Pb₂CaI₆ [P3m1], +0.75% biaxial strain in the (0001) plane / PET-OMat-S+D3(BJ) (machine-learned potential) / V/N 41.4 A^3/atom
ScGeSe2I [I-4m2], -2.4% biaxial strain in the (001) plane / SevenNet-l3i5 (machine-learned potential) / V/N 30.3 A^3/atom
WMoN₂ [Imm2] / PBEsol / cell parameter a 2.832 Å / b lattice parameter 11.38 Å / unit cell dimension c 4.907 Å / density ρ 12.93 g/cc / average distance from each atom to its closest neighbor 2.163 Å / shortest N–neighbor distance in the first coordination shell 2.159 Å
Nb3Rh [Pm-3n], +1.6% biaxial strain in the (001) plane, other dimensions held / PBEsol / average distance from each atom to its closest neighbor 2.650 Å / shortest Nb–neighbor distance in the first coordination shell 2.552 Å / distance from Nb to its farthest first-shell neighbor 3.168 Å
InGa₃AlAs₅ [C2], C2 order with 50% unlike pairs / PBE+D3 (remark: doubtful: it includes the strain energy of another functional's geometry) / energy relative to the Imm2 ordering with 40% unlike pairs -1.321 meV per atom
W3Mo3Co7 [R3m] / EAM (force field) / Voigt–Reuss–Hill shear modulus 80.22 GPa / polycrystalline Young's modulus (Hill) 213.2 GPa / elastic stiffness c11 358.1 GPa / elastic stiffness c12 166.6 GPa / elastic stiffness c13 133.7 GPa / elastic stiffness c33 299.9 GPa
InGa2As3 [P3m1] / PBEsol / lowest zone-centre optic mode frequency (negative when imaginary) 42.48 1/cm
As₂Te₂Se [R3m] / PBE+D3(BJ) / ΔH_f -0.04 eV atom⁻¹
FeSi-type RuSi [P213] / SevenNet-0 (machine-learned potential) (remark: without LO-TO splitting) / top zone-centre optical mode 304 1/cm
LiBaAs [P6̄m2], +2.4% biaxial strain in the (0001) plane / RPBE / lowest zone-centre optic mode frequency (negative when imaginary) 69.36 1/cm
Ge₂HfTiO₈ [Immm] / PBEsol / V/N 10.4 A^3/atom
sodalite-type magnesia / PBE / V/N 14.8 A^3/atom [experimental value: MgO (Fm-3m): volume = 9.34 Å³/atom (diffraction)]
HfO₂ (hafnia) [P4₂/nmc], -1% uniaxial strain along [001] / GW (G0W0 from PBE) / theoretical band gap 6.08 eV [experimental value: HfO2 (phase not stated): band gap = 6.0 eV (gate oxide)]
Ni₄SiGe₃ [Pm], +2% uniaxial strain along [001], other dimensions held / optB88-vdW / electronic DOS in a window of about ±0.2 eV centered on the Fermi energy 0.316 states/eV per atom
L12 Ni₃Ge [Pm3̄m] / PBEsol / density ρ 9.402 g/cc / average distance from each atom to its closest neighbor 2.495 Å / cell parameter a 3.528 Å / Ni-site bond length averaged over the 12 nearest neighbours 2.495 Å [experimental value: a = 3.572 Å]
Hf₃V₂N₅ [R3̄m] / PBEsol / cell parameter a 3.099 Å / unit cell dimension c 36.88 Å / density ρ 11.49 g/cc / average distance from each atom to its closest neighbor 2.151 Å / shortest N–neighbor distance in the first coordination shell 2.110 Å / distance from N to its farthest first-shell neighbor 2.242 Å
CoGe [P213], on the lattice of CoSi / PBE (remark: without LO-TO splitting) / top zone-centre optical mode 355 1/cm
SnSi₄C₅ [R3m] / LAK / harmonic mean of the directional hole effective masses 0.625 m_e
MgZn3S2Se2 [Amm2] / SevenNet-0 (machine-learned potential) / V/N 22.6 A^3/atom
NaCoCl3 [Cmcm], +1.6% biaxial strain in the (001) plane / PBEsol / cell parameter a 3.614 Å / b lattice parameter 12.24 Å / unit cell dimension c 8.855 Å / density ρ 3.193 g/cc / average distance from each atom to its closest neighbor 2.487 Å / shortest Na–neighbor distance in the first coordination shell 2.818 Å
ZnSn3O4 [P4/mmm] / PBE / V/N 18.1 A^3/atom
MgLaLuO₄ [I4mm] / HSE06@PBE / theoretical minimum vertical band gap 4.832 eV
GeSiO4 [P321], -1.6% biaxial strain in the (0001) plane / r2SCAN / V/N 16.3 A^3/atom
Ti₃ReTe₈ [P6̄m2], at 0.5 GPa / WC / theoretical band gap 0.00 eV